crystal	symmetry	case	functional	result	experimental value
SrPbMo2O8	No. 82	-	DFT-PBEsol	theoretical minimum direct energy gap 3.230 eV	-
SiO2	No. 40	at a pressure of 4 GPa	hybrid DFT (HSE06)	theoretical minimum direct energy gap 7.928 eV	SiO2 (P42/mnm) at ambient pressure: optical gap = 8.75 eV (single crystal, 290 K, optical absorption threshold)
KBaSb	No. 189	-	hybrid DFT (HSE06)	theoretical minimum direct energy gap 1.222 eV; directionally averaged hole effective mass (harmonic mean) 0.319 m0	-
KCuC2	No. 123	-	hybrid DFT (HSE06)	theoretical minimum direct energy gap 3.175 eV; median energy of optical transitions 7.023 eV	-